Crystal	Space group	Case	Theory	Remark	Result	expt.
monoclinic MnFeAs$_{2}$O$_{6}$	Cm	-	DFT (PBE)	-	lattice parameter a 5.903 Å; unit cell dimension b 5.587 Å; lattice parameter c 8.138 Å; density 4.431 g cm⁻³; mean nearest-neighbour distance 1.872 Å; ∠(a, c) of the conventional cell 95.15 degrees	-
orthorhombic Ti$_{3}$Nb$_{2}$VN$_{6}$	Amm2	-	DFT (PBE)	-	heat of formation -1.36 eV atom⁻¹	-
NaLiBa2As2	P-62m	+1.5% biaxial strain in the (10-10) plane	CHGNet 0.3.0 (machine-learned potential)	-	energy relative to the unstrained structure 1.021 meV atom⁻¹; average in-plane normal stress (+ tensile, − compressive) 0.341 GPa	-
monoclinic VNbO$_{4}$	P2$_{1}$	no spin	AM05	-	atomic volume 10.7 Å^3/atom	-
rhombohedral Hf$_{5}$C$_{2}$N$_{3}$	R-3m	-	PET-MAD-S 1.6 (machine-learned potential)	-	lowest optical phonon frequency at Γ (imaginary shown as negative) 72.33 cm⁻¹	-
rhombohedral CdSnSeTe	R3m	on the lattice of PbSnSeTe	DFT (PBE)	-	mean nearest-neighbour distance 2.910 Å; mean Cd-site bond distance (CN = 6) 3.146 Å	-
orthorhombic ordered Ta$_{0.5}$Nb$_{0.5}$MoS$_{4}$	Imm2	+2% biaxial strain in the (010) plane	GFN1-xTB (tight binding)	-	electronic DOS in a window of about ±0.4 eV centered on the Fermi energy 0.435 states/eV per atom; energy relative to the unstrained structure 7.689 meV atom⁻¹; average in-plane normal stress (+ tensile, − compressive) 3.379 GPa	-
tetragonal ordered Hf$_{0.5}$Zr$_{0.5}$GeO$_{4}$	I-4	+1.6% biaxial strain in the (001) plane, other dimensions held	HSE06@PBE	-	calculated energy band gap 5.54 eV	-
half-Heusler ScAuSn	F-43m	-	PET-MAD-S 1.6 (machine-learned potential)	-	G$_{H}$ 43.89 GPa; polycrystalline Young's modulus (Hill) 113.8 GPa; C$_{11}$ 134.3 GPa; C$_{12}$ 72.77 GPa; C$_{44}$ 55.69 GPa; Poisson's ratio (Voigt–Reuss–Hill average) 0.297	-
orthorhombic ordered Hf$_{0.25}$Zr$_{0.75}$O$_{2}$	Pmm2	-	r2SCAN0	-	calculated minimum direct band gap 7.028 eV	-
tetragonal ordered Zr$_{0.5}$Ti$_{0.5}$Se$_{2}$	P-4m2	at 0.5 GPa	DFT (PBEsol)	doubtful	electronic DOS in a window of about ±0.2 eV centered on the Fermi energy 0.134 states/eV per atom	-
MoSSe	-	sheet	GFN1-xTB (tight binding)	-	lowest optical phonon frequency at Γ (imaginary shown as negative) 122.1 cm⁻¹	-
InGaAl4N6	P3m1	at 5 GPa	PBE0@PBE	-	calculated energy band gap 3.36 eV	-
trigonal ordered Ga$_{0.75}$Al$_{0.25}$P	P3m1	on the lattice of Ga3AlAs4	DFT (r2SCAN)	-	electron band mass 0.13 m₀	-
tetragonal CsSnIBr$_{2}$	P4/mmm	+2% uniaxial strain along [110], other dimensions held	B3LYP	-	calculated energy band gap 1.63 eV	unstrained CsSnIBr2 (alloy, Pm-3m): band gap = 1.65 eV (optical absorption onset)
Pd2GeSi	Pmc21	-	DFT (PBEsol)	-	electronic DOS in a window of about ±0.2 eV centered on the Fermi energy 0.254 states/eV per atom	-